Computed values

compound	space group	system	theory	remark	result	experiment
Co2Si	#38	-	r2SCAN	-	mass density 7.55 g/cm3; energy relative to competing phases 72 meV per atom; cohesive energy 4.96 eV per atom; D(E_F) 0.64 per eV per atom	Co2Si (Pnma): density = 7.28 g/cm³ (273 K)
CuAg2AsO4	#1	-	DD-r2SCANH with spin-orbit coupling	-	computed band gap 1.25 eV	-
Sn4GeTe4Se	#160	-	r2SCAN	-	ΔH_f -0.24 eV per atom	-
PbCu16B15Se32	I-4	-	r2SCAN	the magnetic order is undecided	largest atomic magnetic moment 0.08 Bohr magnetons; magnetic polarization J 0.01 T; abs((N_↑ − N_↓)/(N_↑ + N_↓)) at E_F 5 %	-
tetragonal Ruddlesden-Popper Hf2Sr3O7	-	-	r2SCAN	-	mass density 6.89 g/cm3; cohesive energy 6.68 eV per atom	-
La4RuAg	F-43m	-	r2SCAN	-	computed band gap 0.00 eV	-
ThPtSi	I41md	-	r2SCAN	-	mass density 11.80 g/cm3; energy relative to competing phases -59 meV per atom; cohesive energy 6.69 eV per atom; D(E_F) 0.71 per eV per atom	-
alpha-GaCuO2	-	-	DD-r2SCANH with spin-orbit coupling	-	DD-r²SCANH E_g(min. direct) − E_g(fundamental) 1.30 eV	-
Lu5Ge3	P63/mcm	(10-12) surface	r2SCAN	-	WF 3.64 eV	-
HgCu2SiSe3S	#8	-	r2SCAN	-	mass density 6.00 g/cm3; energy relative to competing phases 11 meV per atom; cohesive energy 3.32 eV per atom	-
InHg2CuSe4	#121	-	r2SCAN	-	volume per atom 27.0 Å^3/atom	-
TcGa20Sc11O48	#22	-	r2SCAN0	the magnetic order is undecided	largest atomic magnetic moment 2.65 Bohr magnetons; magnetic polarization J 0.06 T	-
corundum-type Ga2O3	-	-	r2SCAN+U	-	incompressibility 235 GPa	bulk modulus = 220 GPa (powder, synchrotron X-ray diffraction in a diamond-anvil cell)
ZrHf3O8	#2	interstitial Zn	r2SCAN, against HSE06's band edges	-	donor level below the CBM 1.40 eV; ionization energy of the deepest defect level, measured from the nearer band edge 1.40 eV	-
Nd2O2(O2)	C2/m	-	HSE06, of the electrons alone, at long wavelengths	-	birefringence δ 0.065; index of refraction 1.945	-
WCs2O4(20-1) surface	#12	-	r2SCAN+rVV10	-	surface energy 0.25 J/m²	-
Cd3Hg	#194	-	r2SCAN+rVV10	-	volume per atom 21.6 Å^3/atom	-
GaPdY2	#11	-	r2SCAN	-	volume per atom 23.1 Å^3/atom	-
Mg4AuTi5O16	P1	-	HSE06	-	computed band gap 1.89 eV	-
PdIn7Se20	P1	(110) surface	r2SCAN+rVV10	-	surface energy 0.21 J/m²	-
AlTm2Te	#63	neutral vacancy on the Al sublattice, Al-rich	r2SCAN	-	formation energy 2.54 eV	-
Sn3Zn2O8	#12	-	r2SCAN	-	shear modulus G 54 GPa; elastic modulus (E) 144 GPa	-
In2NbTi3(010) surface	#65	-	r2SCAN	on the Ti2NbIn side of (010), with the saddle 0.60 eV below the gas	dissociative adsorption barrier of gas-phase NH3 (r2SCAN) 0.00 eV	-
Hf2SiAsTe2	#115	-	r2SCAN+rVV10	-	volume per atom 22.9 Å^3/atom	-